First-principles data

Task: estimate the r2SCAN result for monoclinic Cl2 Mn1 in C2/m (remark: doubtful).
Answer: effective mass of electrons 1.84 m₀

Q: What does MACE-MPA-0 (machine-learned potential) give for Na2AgI3 in P-3m1?
A: The E_form is -1.03 eV/atom.

Task: estimate the PBEsol result for Ca6SnGeO2 in P4/mmm.
Answer: E_form -1.67 eV/atom

Q: What does r2SCAN give for monoclinic In1 Li3 Mn2 O6 in C2/m?
A: The magnetization M is 0.00 Bohr magnetons per atom.

Q: What does PBEsol give for 14H-SiC (-0.8% uniaxial deformation along [1-100])?
A: The computed band gap is 1.58 eV.
Measurements on unstrained SiC (phase not stated) find a band gap of 2.86 eV (single crystal, 300 K, optical absorption).

Task: estimate the PBE result for rhombohedral Na1 O2 Ru1 in R-3m (remark: without LO-TO splitting).
Answer: highest phonon wavenumber at q = 0 (without LO–TO splitting) 484 cm⁻¹

Q: What does optB88-vdW give for cubic Ge1 S1 in F-43m (remark: doubtful: it includes the strain energy of another functional's geometry)?
A: The ΔE relative to the B1 phase is 292.9 meV atom⁻¹.

Task: estimate the optB88-vdW result for monoclinic Bi2 Ge2 Te5 in Cm (+3% (010) biaxial strain).
Answer: computed lowest direct bandgap 0.423 eV

Task: estimate the PBE result for tetragonal Al1 In2 Sb3 in I-4m2.
Answer: computed band gap 0.00 eV

Q: What does vdW-DF-C09 give for L12 Ni3Pt in Pm-3m?
A: The magnetization M is 0.59 Bohr magnetons per atom.
In experiments on it, the saturation moment per atom is 0.38 μB (Cu3Au type (L1_2), ordered, annealed, ordered; extrapolated to 0 K).

Task: estimate the PET-OMat-S (machine-learned potential) result for monoclinic Mg1 Mn1 N3 Zn1 in Cc.
Answer: incompressibility 136 GPa

Task: estimate the LAK result for tetragonal Mn3 S2 Se1 in I-4m2 (ferromagnetic (100) planes stacked antiferromagnetically).
Answer: computed band gap 2.21 eV

Q: What does PBE+D3(BJ) give for trigonal Ga2 N1 P1 in P3m1?
A: The DOS near E_F (about ±0.2 eV) is 0.086 states/eV per atom.

Task: estimate the PBE0 result for monoclinic Mn1 Ni1 P2 S6 in C2 (-3.6% (001) biaxial strain).
Answer: computed band gap 2.53 eV

Q: What does r2SCAN give for Ti4Rh5Ni in P4/mmm (remark: doubtful)?
A: The maximum atom-resolved spin moment is 0.549 μB.

Q: What does PET-MAD-S 1.6 (machine-learned potential) give for tetragonal ordered GaP0.5Sb0.5 in P-4m2 (+1.5% (001) biaxial strain)?
A: The volume is 24.7 Å^3/atom.

Q: What does PBE0 give for CuAu-ordered GaP0.5As0.5?
A: The computed lowest direct bandgap is 2.671 eV.
Experimentally, GaP0.5As0.5 (alloy, F-43m) has a smallest direct gap of 2.04 eV (polycrystal, 1e+17 carriers per cm³, 300 K, electroreflectance).

Task: estimate the PBEsol result for cubic Lu2 O7 Ti2 in Fd-3m (keeping the Lu2Hf2O7 lattice).
Answer: computed band gap 2.52 eV

Q: What does r2SCANh give for βII-Li3VO4 (-0.8% uniaxial deformation along [010])?
A: The computed lowest direct bandgap is 5.287 eV.
In experiments on unstrained Li3VO4 (Pmn21), the optical gap is 3.87 eV (single crystal, UV-visible transmission edge).

Task: estimate the r2SCAN result for cubic Co7 Ge6 Hf4 in Im-3m (-1.2% (110) biaxial strain) (remark: doubtful: the average over energy may be far from the value at the Fermi level itself, and can even change the other way).
Answer: DOS near E_F (about ±0.4 eV) 0.383 states/eV per atom

Q: What does PBEsol give for monoclinic ordered Si0.5Sn0.5 in Cm (-1% uniaxial deformation along [010])?
A: The a-axis lattice constant is 14.00 Å, the lattice constant b is 4.153 Å, the lattice constant c is 6.024 Å, the crystallographic density D_x is 4.608 g/cm³, the average nearest-neighbor distance is 2.480 Å and the shortest center-to-vertex distance in the Si coordination polyhedron is 2.347 Å.

Q: What does optB88-vdW give for trigonal Re1 S4 V1 in P-3m1?
A: The magnetization M is 0.06 Bohr magnetons per atom.

Q: What does PBE give for tetragonal CaTiO3 perovskite (-2.4% (001) biaxial strain)?
A: The volume is 11.1 Å^3/atom.
Experiment gives unstrained CaTiO3 (I4/mcm) a volume of 11.76 Å³/atom (298 K, diffraction).

Task: estimate the WC result for rhombohedral Co6 Cu1 in R-3m.
Answer: DOS near E_F (about ±0.2 eV) 0.974 states/eV per atom, electron spin polarization in an energy window around E_F -67.21 % and maximum atom-resolved spin moment 1.650 μB